{"formula": "rhombohedral KNbO3", "sg": "R3m", "case": "at 6 GPa", "xc": "DFT-LDA", "static dielectric constant": 114.8, "measured": "KNbO3 (perovskite, Amm2) at ambient pressure: static permittivity = 700 (298 K)"}
{"formula": "tetragonal ordered Ga0.25Al0.75N", "sg": "P-4m2, #115", "case": "at 20 GPa", "xc": "DFT (PBEsol)", "static dielectric constant": 8.1}
{"formula": "CuAlTi2O6", "sg": "R3", "case": "-2.25% biaxial strain in the (0001) plane, other dimensions held", "xc": "r2SCAN meta-GGA", "remark": "doubtful", "static dielectric constant": 23.4}
{"formula": "tetragonal Ba2CaTeO6", "sg": "I4/m, #87", "xc": "DFT (PBEsol)", "static dielectric constant": 18.2}
{"formula": "K2HF", "sg": "P4/mmm", "case": "+3% biaxial strain in the (110) plane", "xc": "DFT (PBEsol)", "static dielectric constant": 9.3}
{"formula": "trigonal YGa2Al3N6", "sg": "P3m1, #156", "xc": "r2SCAN meta-GGA", "static dielectric constant": 10.6}
{"formula": "orthorhombic Sc2YInN4", "sg": "Pmm2, #25", "xc": "DFT (PBEsol)", "remark": "doubtful", "static dielectric constant": 59.3}
{"formula": "monoclinic In4GaAlP6", "sg": "Cm, #8", "xc": "DFT (PBEsol)", "remark": "doubtful", "static dielectric constant": 13.3}
{"formula": "orthorhombic InAl2P3", "sg": "Pmm2, #25", "case": "-1.2% isotropic strain within the (010) plane", "xc": "DFT (PBE)", "static dielectric constant": 11.4}
{"formula": "rutile germanium(IV) oxide", "sg": "P4_2/mnm, #136", "xc": "DFT (PBE)", "remark": "doubtful", "static dielectric constant": 15.6, "measured": "static permittivity = 14.5 (single crystal, in the basal plane, infrared reflectance)"}
{"formula": "AlGaN2", "sg": "P3m1", "case": "-1.5% uniaxial strain along [1-100]", "xc": "DFT (PBE)", "static dielectric constant": 9.6}
{"formula": "monoclinic zirconium chloride", "sg": "P2/c, #13", "case": "+1.2% isotropic strain within the (010) plane", "xc": "PBE+D3(BJ)", "static dielectric constant": 6.1}